{"compound": "MgSc2C", "space_group": "R-3m", "system": "on the lattice of MgSc2O", "method": "MS2", "DOS near E_F (about ±0.2 eV) [states/eV per atom]": 0.662, "mean Fermi velocity ⟨v_F⟩ [10⁵ m/s]": 2.425}
{"compound": "TiIrCu", "space_group": "#63", "system": "at 7.5 GPa", "method": "HSEsol", "DOS near E_F (about ±0.2 eV) [states/eV per atom]": 0.177}
{"compound": "fluorite-type PtAl2", "system": "-3.6% axial strain along [001] at fixed cross-section", "method": "OFR2", "DOS near E_F (about ±0.2 eV) [states/eV per atom]": 0.386, "mean Fermi velocity ⟨v_F⟩ [10⁵ m/s]": 9.898, "strain energy [meV atom⁻¹]": 14.11, "uniaxial tensile stress (negative in compression) [GPa]": -7.500}
{"compound": "gamma-TiAl", "space_group": "P4/mmm", "system": "-3% uniaxial strain along [001], other dimensions held", "method": "BEEF-vdW", "DOS near E_F (about ±0.2 eV) [states/eV per atom]": 0.904, "mean Fermi velocity ⟨v_F⟩ [10⁵ m/s]": 3.651, "strain energy [meV atom⁻¹]": 8.330, "uniaxial tensile stress (negative in compression) [GPa]": -5.097}
{"compound": "TaAgNiCu", "space_group": "#119", "system": "constrained to the TaRhNiCu lattice", "method": "HSE", "DOS near E_F (about ±0.2 eV) [states/eV per atom]": 0.296, "electron spin polarization in an energy window around E_F [%]": 16.66, "maximum local spin moment [μ_B]": 0.504}
{"compound": "TaFeIrAl", "space_group": "#216", "method": "mBEEF", "DOS near E_F (about ±0.2 eV) [states/eV per atom]": 0.314, "mean Fermi velocity ⟨v_F⟩ [10⁵ m/s]": 3.883, "electron spin polarization in an energy window around E_F [%]": 94.98, "maximum local spin moment [μ_B]": 1.291}
{"compound": "Ni2In3", "space_group": "#164", "system": "+1.6% axial strain along [11-20] at fixed cross-section", "method": "DFT-LDA", "DOS near E_F (about ±0.2 eV) [states/eV per atom]": 0.337, "strain energy [meV atom⁻¹]": 2.551, "uniaxial tensile stress (negative in compression) [GPa]": 2.778}
{"compound": "LaSn2", "space_group": "P-3m1", "system": "on the lattice of SrSn2", "method": "SG4", "DOS near E_F (about ±0.2 eV) [states/eV per atom]": 1.069, "mean Fermi velocity ⟨v_F⟩ [10⁵ m/s]": 4.183, "intraband plasma frequency ω_p (isotropic average) [eV]": 4.593, "basal-plane Drude plasma energy ħω_p [eV]": 4.767, "intraband plasma energy for polarisation parallel to the c axis [eV]": 4.222, "direction-averaged ρλ [10⁻¹⁶ Ω m²]": 12.08}
{"compound": "Ta3MoSi2", "space_group": "#65", "method": "HSE", "DOS near E_F (about ±0.2 eV) [states/eV per atom]": 0.467}
{"compound": "Sr2Au2ZnSi5", "space_group": "#38", "system": "under uniaxial strain of +1% in the [100] direction", "method": "r²SCAN+SOC", "DOS near E_F (about ±0.2 eV) [states/eV per atom]": 0.343, "strain energy [meV atom⁻¹]": 0.406, "uniaxial tensile stress (negative in compression) [GPa]": 0.749}
{"compound": "Pd4AuIn", "space_group": "#12", "method": "TM", "DOS near E_F (about ±0.2 eV) [states/eV per atom]": 0.461}
{"compound": "MgHfGa2", "space_group": "#123", "method": "DFT-LDA", "DOS near E_F (about ±0.2 eV) [states/eV per atom]": 0.319, "mean Fermi velocity ⟨v_F⟩ [10⁵ m/s]": 7.417, "arithmetic mean of the Voigt and Reuss shear moduli [GPa]": 65.33, "Young's modulus (Voigt–Reuss–Hill average) [GPa]": 161.9, "elastic constant C11 [GPa]": 175.5, "elastic constant C12 [GPa]": 52.55}
{"compound": "TiMo5Pt2", "space_group": "P-4m2", "method": "HSE", "DOS near E_F (about ±0.2 eV) [states/eV per atom]": 0.787}
{"compound": "HgNi", "space_group": "Pm-3m", "system": "-1.5% biaxial strain in the (001) plane", "method": "r²SCAN", "DOS near E_F (about ±0.2 eV) [states/eV per atom]": 0.591, "mean Fermi velocity ⟨v_F⟩ [10⁵ m/s]": 5.602, "strain energy [meV atom⁻¹]": 0.757, "average in-plane normal stress (+ tensile, − compressive) [GPa]": -0.464}
{"compound": "BePbGe2P4", "space_group": "#82", "system": "constrained to the BeCdGe2P4 lattice", "method": "HSE", "DOS near E_F (about ±0.2 eV) [states/eV per atom]": 0.401}
{"compound": "Ta5Sn", "space_group": "#65", "method": "GGA-PBEsol", "DOS near E_F (about ±0.2 eV) [states/eV per atom]": 0.718, "arithmetic mean of the Voigt and Reuss shear moduli [GPa]": 67.00, "Young's modulus (Voigt–Reuss–Hill average) [GPa]": 180.4, "isotropic Poisson ratio (VRH)": 0.346, "aggregate compressional wave velocity V_P [km/s]": 4.267, "S-wave velocity of the polycrystalline material [km/s]": 2.068}
{"compound": "ordered Hf0.75Ti0.25C", "space_group": "#47", "method": "r²SCAN-L", "DOS near E_F (about ±0.2 eV) [states/eV per atom]": 0.131}
{"compound": "Sn5GeSi3C", "space_group": "#8", "system": "under biaxial strain of -3% in the (001) plane", "method": "DFT-LDA", "DOS near E_F (about ±0.2 eV) [states/eV per atom]": 0.061, "strain energy [meV atom⁻¹]": 18.43, "average in-plane normal stress (+ tensile, − compressive) [GPa]": -4.236}
{"compound": "ordered Sn0.125Si0.375Ge0.5", "space_group": "#156", "method": "GGA-PBEsol", "DOS near E_F (about ±0.2 eV) [states/eV per atom]": 0.114}
{"compound": "Heusler MnPd2In", "system": "under biaxial strain of +1.5% in the (001) plane", "expt.": "unstrained MnPd2In (Fm-3m): ordered moment 4.3 μB (powder, for Mn, neutron diffraction)", "method": "SOGGA", "DOS near E_F (about ±0.2 eV) [states/eV per atom]": 0.493, "mean Fermi velocity ⟨v_F⟩ [10⁵ m/s]": 6.723, "electron spin polarization in an energy window around E_F [%]": -24.72, "maximum local spin moment [μ_B]": 3.857, "strain energy [meV atom⁻¹]": 0.690, "average in-plane normal stress (+ tensile, − compressive) [GPa]": 0.442}
{"compound": "Nb6IrPd", "space_group": "I4/mmm", "method": "HSE", "DOS near E_F (about ±0.2 eV) [states/eV per atom]": 0.843}
{"compound": "Pd5In", "space_group": "#155", "system": "constrained to the Ag5In lattice", "method": "DFT-LDA", "DOS near E_F (about ±0.2 eV) [states/eV per atom]": 1.138}
{"compound": "HfNbPtS6", "space_group": "#156", "method": "OFR2", "DOS near E_F (about ±0.2 eV) [states/eV per atom]": 0.280}
{"compound": "TiIr", "space_group": "#65", "system": "under biaxial strain of -1.5% in the (001) plane", "method": "vdW-DF-C09", "DOS near E_F (about ±0.2 eV) [states/eV per atom]": 0.770, "mean Fermi velocity ⟨v_F⟩ [10⁵ m/s]": 3.786, "strain energy [meV atom⁻¹]": 9.726, "average in-plane normal stress (+ tensile, − compressive) [GPa]": -7.250}